Simulation summary

Hf2Au3Ga3 [Amm2]
functional: DFT-PBEsol
average volume per atom: 17.3 Å³ per atom

Ga4Se3S [P3m1]
functional: MACE-MPA-0+D3(BJ) (machine-learned potential)
elastic stiffness constant C44: 12.61 GPa
Poisson's ratio (Hill): 0.254

AlFe2B2 MAB phase, biaxially strained by -1% in the (100) plane
functional: DFT-PBE
net magnetic moment μ: 0.51 Bohr magnetons per atom
lab value: unstrained AlFe2B2 (orthorhombic AlFe2B2 type, Cmmm): saturation moment per atom = 0.5 μB (powder, SQUID magnetometry)

Ag2Ba2PSb [P-6m2], in the unit cell of Ba2Ag2PAs
functional: DFT-PBEsol
arithmetic mean of the Voigt and Reuss shear moduli: 33.74 GPa
Young's modulus E in the Hill approximation: 87.35 GPa
elastic stiffness constant C11: 140.8 GPa
elastic stiffness constant C12: 65.74 GPa
elastic stiffness constant C13: 48.73 GPa
elastic stiffness constant C33: 73.60 GPa

PbSnS2 [R-3m], on the lattice of PbSnSe2
functional: DFT (r2SCAN)
remark: without LO-TO splitting
highest Γ-point phonon frequency: 205 1/cm

3R-MoSSe [R3m]
functional: r2SCAN+rVV10
average volume per atom: 19.3 Å³ per atom

AlInO3 [R-3c]
functional: PBE+D3
effective mass of electrons: 0.26 m₀

BiPO2Se2 [Cmmm]
functional: DFT-PBE
average volume per atom: 19.6 Å³ per atom

Sn2Au [Fm-3m]
functional: PBE+D3
average volume per atom: 25.2 Å³ per atom
lab value: Sn2Au (Pbca): volume = 23.72 Å³/atom (diffraction)

Al2GaInO6 [R3], biaxially strained by -3.6% in the (10-10) plane
functional: DFT-PBE
effective mass of electrons: 0.32 m₀

Ni9PtFe2 [P4/mmm]
functional: DFT (LDA)
lattice parameter along the a axis: 3.498 angstrom
cell parameter along the c axis: 10.42 angstrom
volumetric mass density: 10.87 g/cm^3
mean nearest-neighbour distance: 2.427 angstrom

TiSnSrBaO6 [Pmmm]
functional: SevenNet-0 (machine-learned potential)
average volume per atom: 13.5 Å³ per atom

zincblende Sn0.5Ge0.5
functional: GFN1-xTB (tight binding)
arithmetic mean of the Voigt and Reuss shear moduli: 22.31 GPa
Young's modulus E in the Hill approximation: 60.06 GPa
elastic stiffness constant C11: 86.21 GPa
elastic stiffness constant C12: 54.32 GPa
elastic stiffness constant C44: 27.94 GPa

BaTe2 [I4/mcm]
functional: DFT-PBE
effective mass of electrons: 0.34 m₀

cuprite Cu2O
functional: DFT-PBE
wavenumber of the lowest-lying optical phonon at the Brillouin zone centre (negative if imaginary): 68.84 1/cm

MnPrSb [Pnma]
functional: DFT-PBE
lattice parameter along the a axis: 7.706 angstrom
lattice parameter b: 4.478 angstrom
cell parameter along the c axis: 8.429 angstrom

GaV3Ta3Ge [R3], biaxially strained by +1.5% in the (10-10) plane
functional: DFT-PBEsol
computed bandgap energy: 0.00 eV

NbCrS4, two-dimensional crystal
functional: HSEsol
net magnetic moment μ: 0.02 Bohr magnetons per atom

AlInAsSb [Pmm2]
functional: DFT-PBE
wavenumber of the lowest-lying optical phonon at the Brillouin zone centre (negative if imaginary): 56.93 1/cm

L10 PtFe, biaxially strained by +1.6% in the (001) plane
functional: SevenNet-0 (machine-learned potential)
wavenumber of the lowest-lying optical phonon at the Brillouin zone centre (negative if imaginary): 101.9 1/cm

AuInSb2 [P3m1]
functional: rSCAN
remark: doubtful: it includes the strain energy of another functional's geometry
enthalpy of formation: 0.03 eV atom⁻¹

LiNbO2 [P63/mmc], -0.5% biaxial strain in the (0001) plane
functional: GW (G₀W₀@PBE)
computed smallest valence-to-conduction band gap at the same k-point: 2.422 eV

MoO3, two-dimensional crystal, -2% equibiaxial in-plane strain
functional: DFT (r2SCAN)
remark: doubtful
average in-plane stress σ2D (+ tensile, − compressive): -3.812 N/m

VNb4N5 [I4/mmm]
functional: DFT-PBE
N(E) within ~0.2 eV of EF: 0.547 states/eV per atom
electron spin polarization in an energy window around EF: 17.12 %